Simulation summary

When Al1 As1 In3 P2 Sb1 in Cm is calculated with r2SCAN, the volume per atom is 27.1 Å³/atom. When Ba1 Li2 S1 Si1 Te3 in Cm is calculated with HSE06, the calculated bandgap is 1.62 eV. When an As substitutional on Ge in Ge1 Hf2 Si7 Ti2 in C2 (substituted fraction x = 1/4) is calculated with vdW-DF3-opt2, the average DOS within approximately ±0.4 eV of the Fermi level is 0.327 states/eV per atom. When an In4 Pd1 Zn1(101) slab in P4/mmm (7.4-Å-thick slab) is calculated with r²SCAN+SOC, the work function Φ is 4.11 eV. When Ag2 Ni1 O2 Se2 Sr2 in I4/mmm is calculated with HISS, the net spin moment is 0.22 μB per atom. When the (0001) surface of Ti2Pt3Zn2 in R-3m (13.2 Å film) is calculated with SevenNet-0 (machine-learned potential), the E_surf is 0.71 J m⁻². When a (001)-oriented film of Sc5 Si2 Te2 (thickness t ≈ 11 Å (ordered-cell indices)) is calculated with HSE06, the average DOS within approximately ±0.2 eV of the Fermi level is 0.628 states/eV per atom. We ran r2SCAN on GdNi2Pd2In in Imm2 (remark: doubtful: the cell and its end members may not have kept one structure) and found that its E_mix (ref. GdNi₄In and GdPd₄In, both F-43m) is 3.567 meV/atom. When the (11-20) surface of Ag3Cu in P-6m2 (5.6 Å film) is calculated with HSEsol, the average DOS within approximately ±0.2 eV of the Fermi level is 0.312 states/eV per atom. We ran HSE06 on a neutral Ta-on-Co antisite defect in Co2 Cu1 Ta1 in P4/mmm (relative to the pure elements, supercell of 32 atoms) (remark: doubtful: it includes the strain energy of another functional's geometry) and found that its energy of formation is 1.55 eV. When orthorhombic gersdorffite (NiAsS) is calculated with PBEsol, the enthalpy of formation is -0.42 eV per atom. We ran r2SCAN on VMo2 in Cmcm and found that its volume per atom is 14.8 Å³/atom. We ran PET-OMAD-S (machine-learned potential) on a neutral vacant Ge site in Ag3 Ge1 S4 in I-42m (relative to the pure elements, supercell of 32 atoms) and found that its energy of formation is 3.97 eV. We ran r2SCAN on a Mo2 V5(100) slab in C2/m (13.4-Å-thick slab) and found that its average DOS within approximately ±0.2 eV of the Fermi level is 1.072 states/eV per atom. We ran r²SCAN+D3(BJ) on a neutral vacant Ti site (14-fold site) in N2 Ti4 Zn1 in Cmcm (42-site supercell) and found that its average DOS within approximately ±0.4 eV of the Fermi level is 0.486 states/eV per atom. We ran r2SCAN on In3 Te4 in R-3m and found that its average DOS within approximately ±0.4 eV of the Fermi level is 0.204 states/eV per atom. We ran HSE12 on the (100) surface of Cu2HfS2Se in C2/m (9.2 Å film) and found that its calculated bandgap is 2.27 eV. We ran MS-PBEl on the (110) surface of TiPdZnAl in F-43m (6.5 Å film) and found that its average DOS within approximately ±0.2 eV of the Fermi level is 0.663 states/eV per atom. When Ru1 Sn3 Sr1 in I4mm is calculated with PBEsol, the average DOS within approximately ±0.2 eV of the Fermi level is 0.708 states/eV per atom. When La4InCl5 in C2/m is calculated with TM, the average DOS within approximately ±0.4 eV of the Fermi level is 0.535 states/eV per atom. We ran PBEsol on a B1 Ni6 Sn2(111) slab in Fm-3m (8.7-Å-thick slab) and found that its average DOS within approximately ±0.2 eV of the Fermi level is 0.632 states/eV per atom. We ran PET-MAD-S 1.6 (machine-learned potential) on ThNCl in P4/nmm and found that its enthalpy of formation is -2.48 eV per atom. We ran r2SCAN on Fe1 Mg1 P2 Ru1 in I-4m2 and found that its average DOS within approximately ±0.4 eV of the Fermi level is 0.505 states/eV per atom. We ran SG4 on a B-Ta₂O₅(001) slab (13.4-Å-thick slab) and found that its electron affinity is 5.57 eV. As measured, Ta2O5 (phase not stated) has an electron affinity of 3.3 eV. We ran HISS on a Ga substitutional on W in Mo1 Se4 W1 in P-6m2 (substituted fraction x = 1/4) (remark: doubtful) and found that its calculated largest energy gap near the Fermi level is 0.286 eV and its net magnetic moment of the simulation cell (spin only) is 3 μB. As measured, Mo0.5W0.5Se2 (monolayer, P63/mmc) has an optical gap of 1.57 eV (monolayer, 300 K, photoluminescence). We ran PBEsol on a neutral vacant Sc site in La1 Ni2 Sc1 Sn2 in C2/m (24-site supercell) and found that its average DOS within approximately ±0.4 eV of the Fermi level is 0.730 states/eV per atom. We ran BEEF-vdW on the (110) surface of IrRhAl2 in Fm-3m (10.5 Å film) and found that its average DOS within approximately ±0.2 eV of the Fermi level is 0.407 states/eV per atom. When a (10-10)-oriented film of Al3 Co1 Nb2 (~13 Å thick, indexed on the ordered crystal's axes, outermost Al replaced by Si) is calculated with HSE06, the average DOS within approximately ±0.2 eV of the Fermi level is 0.436 states/eV per atom. We ran r2SCAN on a Sb substitutional on Ge in Cu2 Ge2 Mg2 Y1 in R-3m (substituted fraction x = 1/8) and found that its average DOS within approximately ±0.4 eV of the Fermi level is 0.216 states/eV per atom. We ran HISS on the (001) surface of YGaF6 in Fm-3m (16.2 Å film) and found that its calculated minimum direct band gap is 8.473 eV. When C4 Nb2 Ti1 W1 in R3m is calculated with BEEF-vdW (remark: doubtful: it includes the strain energy of another functional's geometry), the enthalpy of formation is -0.50 eV per atom. We ran r2SCAN on a neutral Cu-on-Ag antisite defect (site 3 of 3) in Ag6 Cu1 in I4/mmm (35-site supercell) and found that its mean outward displacement of first-shell atoms from the defect site is -0.064 Å and its maximum host-atom displacement is 0.128 Å.